DFT results

crystal; symmetry; system; theory; result; experiment
LaYCu₂(110); Fm-3m; 12.4-Å-thick slab; PBEsol; calculated VBM–CBM gap 0.0 eV; -
LaScO3; P-6m2; -; HSE06; calculated VBM–CBM gap 2.9 eV; LaScO3 (Pnma): band gap = 6.0 eV (onset of optical conductivity)
HfZrAsP; P-3m1; -; r2SCAN; "lattice constant a 3.736 Å; unit-cell parameter c 12.63 Å; density 8.169 g cm⁻³; mean distance to the closest neighbouring atom 2.622 Å; shortest interatomic distance 2.574 Å"; -
TiVO₄; C2/m; -; r2SCAN; cell volume per atom 12 Å³ per atom; -
Sr₄TiCoO₈; Cmmm; -; SOGGA; magnetization M 0.1 μB per atom; -
BiF₂Cl; Cmcm; -; r2SCAN; formation energy from the elements -2.1 eV atom⁻¹; -
Fe₃As(0001); P6₃/mmc; 4.2-Å-thick slab; HSE03; magnetization M 2.4 μB per atom; -
CsYSnCl₆(11-20); P312; 3.6-Å-thick slab; PBEsol; E_vac − E_VBM 6.5 eV; -
sodium hexachloromolybdate(III) (Na₃MoCl₆); P-31c; neutral missing Cl atom (V_Cl), 40 atoms per supercell; r2SCAN; "net μ_spin per cell 13 Bohr magnetons; largest local magnetic moment (spin contribution) 2.822 Bohr magnetons"; -
ScTi2Fe3; P4/mmm; W substituting for Ti, 1 in 8; r2SCAN; substitution energy 0.2 eV; -
YRh4Ge2; P42/mnm; Cu substituting for Rh, 1 in 16; r2SCAN; density of states within about 0.4 eV of the Fermi energy 0.603 states/eV per atom; -
Co₂AgCu; P3m1; Mg dopant on a Cu site (Mg_Cu) (next to 3 Ag and 9 Cu), Mg doping level: 16.7%; PBEsol; "density of states within about 0.4 eV of the Fermi energy 0.791 states/eV per atom; spin polarization near E_F -54.92 %; net μ_spin per cell 19.6 Bohr magnetons; largest local magnetic moment (spin contribution) 1.746 Bohr magnetons"; -